When Au$_5$Pd (P4/mmm) is calculated with PBEsol, the energy of formation is -0.04 eV per atom. We ran r2SCAN+D4 on CuRbS (I4/mmm) (initialized in the I4/mmm phase) (remark: without LO-TO splitting) and found that its top optical phonon is 418 cm⁻¹. When AlGaO$_3$ (R3m) (2 GPa) is calculated with rev-vdW-DF2, the lattice constant a is 3.100 Å, the lattice constant c is 17.78 Å, the density is 4.872 g/cm³, the mean distance to the nearest neighbour is 1.907 Å, the shortest distance from Al to its first shell of neighbours is 1.985 Å and the longest distance from Al to its first shell of neighbours is 2.040 Å. We ran r²SCAN on Na2TiTeO6 (R-3) and found that its computed band gap is 2.53 eV. When InAlGa2Se6 (Cm) is calculated with PBEsol, the volume is 23.3 Å³ per atom. We ran HSE06 on Ba$_3$O$_8$P$_2$ (R-3m) and found that its computed smallest direct gap is 7.027 eV. When Ba$_2$O$_6$ScTa (I4/mmm) (cell parameters taken from Ba$_2$YTaO$_6$) is calculated with DD-r2SCANH, the computed smallest direct gap is 5.327 eV. When unstrained Ba2O6ScTa (Fm-3m) is measured, the band gap is 4.66 eV (powder, diffuse reflectance). We ran mBEEF on MgCdZn2O4 (P-42m) and found that its hole mass (harmonic mean over directions) is 0.736 m_e.